Computed values

r2SCAN meta-GGA run on HfZr₃ [P6₃/mmc, No. 194] finished: formation energy from the elements = 0.01 eV per atom
r2SCAN meta-GGA run on Fe5Ni3 [P4/mmm] finished: formation energy from the elements = -0.06 eV per atom
r2SCAN meta-GGA run on Sc₈CoNi₂ [C2/m, No. 12] finished: formation energy from the elements = -0.24 eV per atom
r2SCANh run on Mg₂TaN₃ [Cmc2₁, No. 36] finished: formation energy from the elements = -1.28 eV per atom
r2SCAN meta-GGA run on CsZnP [P6₃/mmc, No. 194] finished: formation energy from the elements = -0.54 eV per atom
r2SCAN meta-GGA run on CeRhGe₃ [I4mm, No. 107] finished: formation energy from the elements = -0.76 eV per atom
HSEsol run on GaAl₃₁Sb₁₆P₁₆ [C2, No. 5] finished: formation energy from the elements = -0.45 eV per atom
r2SCAN meta-GGA run on MgCd₃S₄ [Pmn2₁, No. 31] finished: formation energy from the elements = -1.02 eV per atom
HSE06 hybrid DFT run on BaMg₂O₃ [Immm, No. 71] finished: formation energy from the elements = -2.67 eV per atom
r2SCAN meta-GGA run on TiMn₂Al₅ [I4/mmm, No. 139] finished: formation energy from the elements = -0.39 eV per atom
r2SCAN+rVV10 run on Co₂Se₂ICl [Pmm2, No. 25] finished: formation energy from the elements = -0.41 eV per atom
r2SCAN meta-GGA run on BeHgGe₂As₄ [I-4, No. 82] finished: formation energy from the elements = -0.09 eV per atom
r2SCAN+rVV10 run on Ag₂ZnGeTe₃Se [Cm, No. 8] finished: formation energy from the elements = -0.19 eV per atom
r2SCAN meta-GGA run on Ce₃Pd₄Si₄ [Immm, No. 71] finished: formation energy from the elements = -0.95 eV per atom
r2SCAN meta-GGA run on Zn₄O(AsO₄)₂ [P2₁/c, No. 14] finished: formation energy from the elements = -1.54 eV per atom
r2SCAN meta-GGA run on AcHf₂N₃ [P6₃/mmc, No. 194] finished: formation energy from the elements = -1.66 eV per atom
r2SCANh run on PbTeSe₃ [P2₁/c, No. 14] finished: formation energy from the elements = -0.24 eV per atom
r2SCAN meta-GGA run on YTaSi₂ [R-3m, No. 166] finished: formation energy from the elements = -0.43 eV per atom
r2SCAN meta-GGA run on Rh₃Se₈ [R-3, No. 148] finished: formation energy from the elements = -0.46 eV per atom
HSE06 hybrid DFT run on n = 2 Ruddlesden–Popper Sr₃Ti₂O₇ finished: formation energy from the elements = -3.21 eV per atom
HSE06+D3 run on SrBi2Se4 [R-3m] finished: formation energy from the elements = -0.94 eV per atom
r2SCAN meta-GGA run on Sc₃₁GaO₃₂(O₂)₁₆ [Cm, No. 8] finished: formation energy from the elements = -3.09 eV per atom
r2SCAN meta-GGA run on Sr₂Rh₃P₃ [Immm, No. 71] finished: formation energy from the elements = -1.01 eV per atom
r2SCAN meta-GGA run on Zn₂TeSe [R3m, No. 160] finished: formation energy from the elements = -0.68 eV per atom
r2SCAN+rVV10 run on Ag3AsSe3 [R3c] finished: formation energy from the elements = -0.12 eV per atom [measured: formation enthalpy = -101.8 kJ/mol (powder, 298 K, EMF with solid electrolyte)]
r2SCAN meta-GGA run on Er₂CoAl₄Ge₂ [I4/mmm, No. 139] finished: formation energy from the elements = -0.68 eV per atom
r2SCAN meta-GGA run on SnSiS₄ [I-4, No. 82] finished: formation energy from the elements = -0.59 eV per atom
r2SCAN+rVV10 run on Ba₂Ag₂HfSe₅ [C2/m, No. 12] finished: formation energy from the elements = -1.46 eV per atom
r2SCAN+rVV10 run on TmCuS₂ [Pnma, No. 62] finished: formation energy from the elements = -1.62 eV per atom
rev-vdW-DF2 run on Ga₂Se₅ [C2/m, No. 12] finished: formation energy from the elements = -0.38 eV per atom
r2SCAN meta-GGA run on InGaTe [I4₁md, No. 109] finished: formation energy from the elements = -0.23 eV per atom
r2SCAN meta-GGA run on Ag₄Cu₈PtP₃S₁₆ [P1, No. 1] finished: formation energy from the elements = -0.28 eV per atom